Computed values

According to DFT-PBEsol, Ca₂PCl in R3̄m has a bulk modulus of 39 GPa.

According to DFT-PBE, Al₂PN in P4̄m2 (remark: doubtful) has a density of states N(E) averaged over approximately E_F ± 0.2 eV of 0.083 states/eV per atom.

According to DFT-PBEsol, alpha-quartz SiO2 in P3121 has a volumetric mass density of 2.578 g/cm^3, a mean nearest-neighbour (NN) spacing of 1.621 Å, a unit-cell parameter a of 4.958 Å, a length of lattice vector c of 5.453 Å and a shortest Si nearest-neighbor distance of 1.621 Å. Experimentally, SiO2 (P3121) has a density of 2.65 g/cm³ (β-quartz (low-temperature, trigonal), 298 K) and a = 4.913, c = 5.405 Å (alpha-quartz, powder XRD).

According to DFT (LDA), zinc-blende CdS in F-43m (+0.75% biaxial strain in the (110) plane) has an E_strained − E_unstrained of 0.674 meV atom⁻¹ and an average in-plane stress (tensile positive) of 0.729 GPa.

At the PET-OMat-S (machine-learned potential) level, ZrAl3 in Pm-3m (on the lattice of ZrIr3) shows a G_VRH of 86.72 GPa, a VRH-averaged elastic modulus E of 212.2 GPa, an elastic stiffness c11 of 219.9 GPa, an elastic stiffness c12 of 81.65 GPa, an elastic stiffness c44 of 100.9 GPa and a Poisson's ratio ν_H in the Hill approximation of 0.223. When unstrained ZrAl3 (I4/mmm) is measured, the Poisson's ratio is 0.19 (single crystal). When unstrained ZrAl3 (phase not stated) is measured, the Young's modulus is 196 GPa (phase of the measured sample not explicitly stated).

At the DFT-PBEsol level, PbAg₂S₂ in P3̄m1 shows an elastic stiffness c44 of 26.14 GPa, a Poisson's ratio ν_H in the Hill approximation of 0.361, an isotropic aggregate V_P of 3.627 km s⁻¹, a polycrystalline transverse sound velocity of 1.692 km s⁻¹ and a θ_D from the mean sound velocity of 204.6 K.

According to DFT-PBEsol, B2 CoAl in Pm-3m (-2% uniaxial strain along [001]) has a volumetric mass density of 6.399 g/cm^3, a mean nearest-neighbour (NN) spacing of 2.438 Å, a minimum first-shell coordination distance d_min of Co of 2.438 Å, a distance from Co to its farthest first-shell neighbor of 2.438 Å and an avg. transverse strain ε_T of 0.582 %. In experiments on unstrained CoAl (B2, Pm-3m), the density is 6.14 g/cm³ (from lattice parameters).

According to DFT (LDA), ZnTe in F-43m has a harmonic mean of the directional hole effective masses of 0.184 m_e. As measured, it has a hole mass of 0.68 m_e (zincblende, 300 K).

According to DFT (LDA), hexagonal Na3Sb in P63/mmc (+2% biaxial strain in the (0001) plane) has an effective mass of electrons of 0.06 m_e.

According to DFT-r2SCAN, PtAlCu₂ in I4̄m2 has a formation energy of -0.51 eV per atom.

According to rVV10, YScGaN₃ in P3m1 (-2.25% biaxial strain in the (0001) plane) has an effective mass of electrons of 0.36 m_e.

At the PET-OMAD-S (machine-learned potential) level, CaPt₅ in P6/mmm shows a formation energy of -0.49 eV per atom.

According to DFT-PBEsol, alpha-Zr in P6₃/mmc (+1% biaxial strain in the (0001) plane) has a product of resistivity and electron mean free path in the ab plane of 15.06 10⁻¹⁶ Ω m², a ρλ figure of merit for c-axis transport of 10.10 10⁻¹⁶ Ω m², an E_strained − E_unstrained of 2.322 meV atom⁻¹ and an average in-plane stress (tensile positive) of 1.526 GPa.

At the WC level, zinc-blende GaAs in F-43m (at 1 GPa) shows a mean atomic volume of 22.9 Å³/atom. In experiments on GaAs (F-43m) at ambient pressure, the volume is 22.59 Å³/atom (diffraction).

At the DFT-PBEsol level, Mg₂Si in Fm3̄m shows a mean atomic volume of 21.1 Å³/atom. In experiments on it, the volume is 21.22 Å³/atom (diffraction).

At the MACE-MPA-0+D3(BJ) (machine-learned potential) level, B₂PSb in R3m (+1% biaxial strain in the (0001) plane) shows a wavenumber of the lowest-lying optical phonon at the Brillouin zone centre (negative if imaginary) of 123.9 cm⁻¹.

At the PET-OMAD-S (machine-learned potential) level, Na2O in Fm-3m shows a mean atomic volume of 14.2 Å³/atom. When it is measured, the volume is 14.25 Å³/atom (diffraction).

At the DFT-r2SCAN level, hexagonal TiB₂ (at 4.5 GPa) shows an e-ph resistivity at 300 K (I ∥ ab) of 6.006 uOhm cm, a phonon-limited resistivity along the c axis at 300 K of 7.577 uOhm cm, an electron-phonon coupling strength λ of 0.125 and a conduction-electron mean free path at 300 K of 39.71 nm. Experimentally, TiB2 (P6/mmm) at ambient pressure has a resistivity of 6.6 μΩ cm (single crystal, 298 K) and a resistivity of 6.5 μΩ cm (single crystal, along c, 293 K).

At the Stillinger-Weber (force field) level, ZnSe (-1.6% biaxial strain in the (001) plane) shows a mean atomic volume of 22.4 Å³/atom. Experimentally, unstrained ZnSe (F-43m) has a volume of 22.55 Å³/atom (diffraction).

At the DFT-PBE level, fluorite-type TiH₂ shows a mean atomic volume of 7.2 Å³/atom. Experimentally, it has a volume of 7.25 Å³/atom (diffraction).

At the DFT-PBEsol level, zinc-blende BeSe shows a calculated minimum direct energy gap of 4.288 eV. When it is measured, the smallest direct gap is 5.5 eV (zincblende, direct gap at zone centre).

At the rVV10 level, AuCu₂In in P3m1 shows a mean atomic volume of 17.2 Å³/atom.

According to DFT-PBEsol, TiTa₂Ru₃ in P4/mmm has an elastic stiffness c33 of 349.6 GPa, an elastic stiffness c44 of 90.79 GPa, a Poisson's ratio ν_H in the Hill approximation of 0.344, an isotropic aggregate V_P of 5.384 km s⁻¹, a polycrystalline transverse sound velocity of 2.627 km s⁻¹ and a θ_D from the mean sound velocity of 356.3 K.

According to DFT-PBEsol, Cu has a mean atomic volume of 11.4 Å³/atom. As measured, it has a volume of 11.58 Å³/atom (diffraction).

At the PET-OMat-S (machine-learned potential) level, CaMg₂Sb₂ in P3̄m1 (-1.5% biaxial strain in the (0001) plane) shows an orientation-averaged phonon thermal conductivity at 300 K of 4.627 W/m·K, a κ_L perpendicular to c at 300 K of 4.584 W/m·K, a κ_L,c(300 K) of 4.711 W/m·K and an average lattice thermal conductivity of the isotopically pure crystal at 300 K of 4.674 W/m·K. In experiments on unstrained CaMg2Sb2 (P-3m1), the thermal conductivity is 4.55 W/(m K) (polycrystal, 295 K, laser flash).

At the PBEsol+D3(BJ) level, BeZnSe₂ in P4̄m2 (remark: doubtful: it includes the strain energy of another functional's geometry) shows a ZnSe–BeSe mixing energy (F4̄3m endmembers as reference) of 9.611 meV atom⁻¹.

According to DFT-PBEsol, KLiSe in P4/nmm has a mean atomic volume of 23.8 Å³/atom. As measured, it has a volume of 24.62 Å³/atom (diffraction).

According to DFT-PBEsol, B2AlSb3 in I-4m2 has a mean atomic volume of 21.4 Å³/atom.

According to PET-OMAD-S (machine-learned potential), A15 V₃Au has a G_VRH of 69.85 GPa, a VRH-averaged elastic modulus E of 187.2 GPa, an elastic stiffness c11 of 339.5 GPa, an elastic stiffness c12 of 123.2 GPa, an elastic stiffness c44 of 51.75 GPa and a Poisson's ratio ν_H in the Hill approximation of 0.340.

According to WC, SnPb₃Te₄ in Pm3̄m has a G_VRH of 28.79 GPa, a VRH-averaged elastic modulus E of 71.94 GPa, a largest normal-mode wavenumber at the simulation cell's Brillouin-zone center of 96.32 cm⁻¹, a PbTe–SnTe mixing energy (Fm3̄m endmembers as reference) of 4.195 meV atom⁻¹, a Poisson's ratio ν_H in the Hill approximation of 0.249 and an isotropic aggregate V_P of 3.326 km s⁻¹.

At the PBEsol on HSE06 bands with spin–orbit coupling level, GaAlN₂ in R3m (-1.6% biaxial strain in the (0001) plane) shows a mean mobility of electrons over crystal directions at 300 K of 1113 cm2/V·s, a mean electron mobility in the plane of strain at 300 K of 1037 cm2/V·s, an electron mobility perpendicular to the strained plane at 300 K of 1265 cm2/V·s, an isotropically averaged hole mobility (T = 300 K) of 59.53 cm2/V·s, a mean mobility of holes parallel to the strained plane at 300 K of 82.16 cm2/V·s and a hole mobility μ_h normal to the plane of strain at 300 K of 14.27 cm2/V·s. When Al0.5Ga0.5N (alloy, P63mc) is measured, the electron mobility is 74 cm²/(V s) (film, 4.4e+18 carriers per cm³, n-type, Si-In co-doped). When Al0.5Ga0.5N (alloy, wurtzite, P63mc) is measured, the hole mobility is 2.7 cm²/(V s) (film, 2.2e+17 carriers per cm³, p-type, Mg-doped, on AlN/sapphire template).

At the GW (G0W0 from PBE) level, cubic CdF₂ (at 3 GPa) shows a calculated minimum direct energy gap of 6.276 eV. Experimentally, CdF2 (Fm-3m) at ambient pressure has a smallest direct gap of 8.7 eV.